Calculated properties

orthorhombic lithium aluminum selenide (Pna2$_1$, #33), neutral V$_{\mathrm{Al}}$, 32-atom cell by HSE06 hybrid DFT => calculated largest spacing between adjacent energy levels near the Fermi level 1.413 eV, calculated energy gap between occupied and unoccupied states 0.993 eV, net magnetic moment of the simulation cell (spin only) 1 Bohr magnetons, largest atomic spin magnetic moment 0.289 Bohr magnetons [lab value: undoped LiAlSe2 (Pna21): band gap 3.6 eV (powder, optical band gap)]
(100) orthorhombic BaGa$_2$Ge$_2$ surface (Cmcm, #63), 8.8 Å film by GGA-PBEsol => workfunction 3.47 eV
hexagonal V$_4$AuCuC$_2$ (P$\bar{6}$m2, #187) by r2SCAN+SOC => density of electronic states g(E) within roughly 0.4 eV on either side of the Fermi level 0.647 states/eV per atom
L12 Fe3Ga (Pm-3m) by AM05 => density of electronic states g(E) within roughly 0.4 eV on either side of the Fermi level 0.704 states/eV per atom, spin polarisation near the Fermi level -21.03 %, largest atomic spin magnetic moment 2.313 Bohr magnetons [lab value: Fe3Ga (Fm-3m): ordered moment 1.7 μB (for Fe)]
(10$\bar{1}$0) hexagonal Cu$_5$In surface (P$\bar{6}$2m, #189), 11.9 Å film by HSE06 hybrid DFT (remark: doubtful) => workfunction 4.33 eV
orthorhombic V$_4$Ni$_2$Pd (Cmmm, #65) by GGA-PBEsol => formation enthalpy -0.14 eV per atom
tetragonal BaCu$_2$GaSe$_4$ (I$\bar{4}$2m, #121), neutral Ga$_{\mathrm{Cu}}$, 32-atom cell, from the pure elements by r2SCAN+D3(BJ)-ATM => formation energy E$_f$ -1.02 eV
thortveitite-type calcium pyroarsenate, H$_{\mathrm{O}}$ (site 1 of 3), 1 in 21 by r2SCANh (remark: doubtful: the cell's symmetry or starting geometry may have kept it from a lower structure) => calculated largest spacing between adjacent energy levels near the Fermi level 1.936 eV, calculated energy gap between occupied and unoccupied states 1.265 eV